{"compound": "TiCoCu2", "space_group": "P4mm", "method": "DFT-PBEsol", "a-axis lattice constant [Å]": 3.038, "c [Å]": 5.243, "volumetric mass density [g cm⁻³]": 8.026, "⟨dNN⟩ [Å]": 2.449}
{"compound": "ZrHfC2", "space_group": "P-6m2, No. 187", "system": "at the lattice parameters of ZrWC2", "method": "SCAN", "mean density of states in a window of roughly ±0.2 eV centred on EF [states/eV per atom]": 0.141}
{"compound": "O3-type sodium cobalt oxide", "system": "P = 7.5 GPa", "method": "DFT-PBE", "average volume per atom [Å3/atom]": 9.2}
{"compound": "Pt2Al3", "space_group": "P-3m1", "system": "-3% biaxial strain in the (0001) plane", "experiment": "unstrained Pt2Al3 (Ni2Al3 type, P-3m1): a = 4.207, c = 5.173 Å (powder XRD with LaB6 standard); unstrained Pt2Al3 (phase not stated): density 9.862 g/cm³ (phase stable below 1794 K, X-ray)", "method": "DFT-PBEsol", "a-axis lattice constant [Å]": 4.081, "c [Å]": 5.310, "volumetric mass density [g cm⁻³]": 10.21, "⟨dNN⟩ [Å]": 2.518, "minimum distance from Al to its nearest neighbors [Å]": 2.518, "longest Al–neighbour distance in the first coordination sphere [Å]": 3.024}